DFT results

compound, space group, system, experiment, method, remark, result
FeSi, F-43m, -, -, LDA, -, max. atomic spin moment m_s 0.000 μB
V2FeNi3Ga2, Pn-3m, -, -, GGA-PBE, -, max. atomic spin moment m_s 1.530 μB
B2 MnPd, Pm-3m, +1.5% biaxial strain in the (001) plane, "unstrained MnPd (P4/mmm): ordered moment 4.4 μB (for Mn, neutron diffraction)", WC, "doubtful: the cells may differ in a second way, such as a distortion that only some of them made, so their differences needn't come from the stated change", max. atomic spin moment m_s 3.761 μB
RbCuScN2, "P-4m2, no. 115", -, -, HSE, -, max. atomic spin moment m_s 0.440 μB
Sr2MnFeO6, "P4/mmm, no. 123", under biaxial strain of +0.75% in the (001) plane, -, GGA-PBEsol, -, max. atomic spin moment m_s 2.807 μB; E(ε) − E(0) 1.071 meV/atom; ⟨σ_∥⟩ (tension positive) 2.478 GPa
vanadium(III) oxyfluoride, "R-3m, no. 166", -, -, GGA-PBEsol, -, max. atomic spin moment m_s 1.865 μB
Ba2LaRuO6, "P-1, no. 2", +1% uniaxial deformation along [100], "unstrained Ba2LaRuO6 (P-1): ordered moment 1.96 μB (powder, for Ru, neutron diffraction)", GGA-PBEsol, -, max. atomic spin moment m_s 1.948 μB; E(ε) − E(0) 0.061 meV/atom; tension-positive uniaxial stress 0.198 GPa
Mn2Ta2O7, "Fd-3m, no. 227", under biaxial strain of +1.6% in the (001) plane, -, HSE, not the ground state, max. atomic spin moment m_s 4.644 μB
HfTi2TaO8, "Pm, no. 6", -, -, HSE, -, max. atomic spin moment m_s 0.457 μB
Mg2MnVF10, "P21/c, no. 14", -, -, r²SCAN, -, max. atomic spin moment m_s 3.790 μB
CdMnSe2, "Pm, no. 6", under biaxial strain of +2% in the (100) plane, -, PBE0, -, max. atomic spin moment m_s 4.493 μB
CuCrS2, R-3m, -, "CuCrS2 (R3m): ordered moment 2.37 μB (for Cr, by neutron diffraction)", GGA-PBEsol, -, max. atomic spin moment m_s 2.809 μB
LiMn2PbF9, "C2/c, no. 15", -, -, r²SCAN, -, max. atomic spin moment m_s 3.800 μB
MgB2CrO6, R-3, -, -, PBE+U, -, max. atomic spin moment m_s 2.240 μB
MgCoO2, "Pmn21, no. 31", "+2% biaxial strain in (010), no Poisson relaxation", -, GGA-PBEsol, -, max. atomic spin moment m_s 2.365 μB; ⟨σ_∥⟩ (tension positive) 5.286 GPa
PbFe2O4, Cc, +2.25% shear strain between [010] and [001], -, LDA, -, max. atomic spin moment m_s 3.696 μB
Sr4CoWO8, "Cmmm, no. 65", -, -, PBE+U, -, max. atomic spin moment m_s 2.710 μB
PbRuO3, "Pm-3m, no. 221", -, -, HSE, -, max. atomic spin moment m_s 1.110 μB
FeZnAsCl, "Cm, no. 8", under biaxial strain of +2.4% in the (001) plane, -, LAK, -, max. atomic spin moment m_s 3.417 μB
Cs2CoSe2, Ibam, -, -, HSE, not the ground state, max. atomic spin moment m_s 2.411 μB
PrBi2O4I, "P4/mmm, no. 123", external pressure of 12 GPa, -, PBE+U, -, max. atomic spin moment m_s 1.905 μB
VCl3, -, sheet, -, r²SCAN, not the ground state, max. atomic spin moment m_s 1.893 μB
KNa4CrO4, "Pmn21, no. 31", -, -, PBE+U, -, max. atomic spin moment m_s 2.850 μB
Hg2MnF4, "Pbam, no. 55", -, -, PBE+U, -, max. atomic spin moment m_s 4.660 μB